crystal & space group & system & method & remark & result & observed \\
\hline
calcite-type magnesium carbonate & - & +0.5% biaxial strain in the (0001) plane & PET-MAD-S 1.6+D3(BJ) (machine-learned potential) & - & energy relative to the unstrained cell 0.414 meV/atom; mean in-plane stress, positive in tension 1.450 GPa & - \\
Ta$_{2}$MoN$_{3}$ & P$\bar{6}$ & - & MACE-MPA-0 (machine-learned potential) & - & shear modulus (Hill average) 68.51 GPa; Young's modulus (Hill average) 190.6 GPa; elastic constant C11 380.2 GPa; elastic constant C12 297.6 GPa; elastic constant C13 205.4 GPa; elastic constant C33 447.1 GPa & - \\
gallium phosphide & - & at 2 GPa & revPBE & - & volume 21 Å³ per atom & GaP (F-43m) at ambient pressure: volume = 20.24 Å³/atom (diffraction) \\
GaBNP & P3m1 & +3.6% biaxial strain in the (0001) plane, other dimensions held & DFT (PBEsol) & - & energy relative to the unstrained cell 36.79 meV/atom; mean in-plane stress, positive in tension 13.09 GPa & - \\
ScAlN2 & P-4m2 & +1.5% biaxial strain in the (100) plane & GW (G0W0@PBE) & - & computed band gap 3.1 eV & - \\
rhombohedral potassium niobate & - & -0.75% biaxial strain in the (0001) plane & RPBE & - & mean in-plane stress, positive in tension -1.573 GPa & - \\
nickel(II) telluride & P6$_{3}$/mmc & on the lattice of PdTe & DFT (PBEsol) & - & transverse speed of sound in a polycrystal 1.347 km/s; elastic Debye temperature 163.7 K & - \\
rock-salt calcium selenide & Fm$\bar{3}$m & -2% biaxial strain in the (001) plane & GW (G0W0@PBE) & - & computed band gap 3.4 eV & unstrained CaSe (NaCl structure, Fm-3m): band gap = 3.85 eV (2 K, indirect, X-Gamma) \\
wurtzite BP & P63mc & at 6 GPa & HSE06 hybrid DFT & - & computed band gap 1.5 eV & BP (F-43m) at ambient pressure: band gap = 2.2 eV (powder, optical spectroscopy) \\
YAuO2 & P63/mmc & - & PET-OMAD-S (machine-learned potential) & - & bulk modulus 121 GPa & - \\
Sr$_{2}$CaNBi & P4/mmm & - & LDA (VWN) & doubtful: it includes the strain energy of another functional's geometry & energy of mixing from Ca3NBi and Sr3NBi in the Pm-3m structure 14.99 meV/atom & - \\
rock-salt VC & Fm-3m & - & vdW-DF-cx & without LO-TO splitting & highest zone-center phonon 569 cm⁻¹ & - \\